Calculated properties

We ran SevenNet-l3i5 (machine-learned potential) on Fe₃Ge [Pm3̄m] and found that its volume is 12 Å³/atom. In the lab, Fe3Ge (P63/mmc) shows a volume of 12.21 Å³/atom (diffraction).

When FeGa2Se4 [I-4] is calculated with vdW-DF2, the volume is 27 Å³/atom.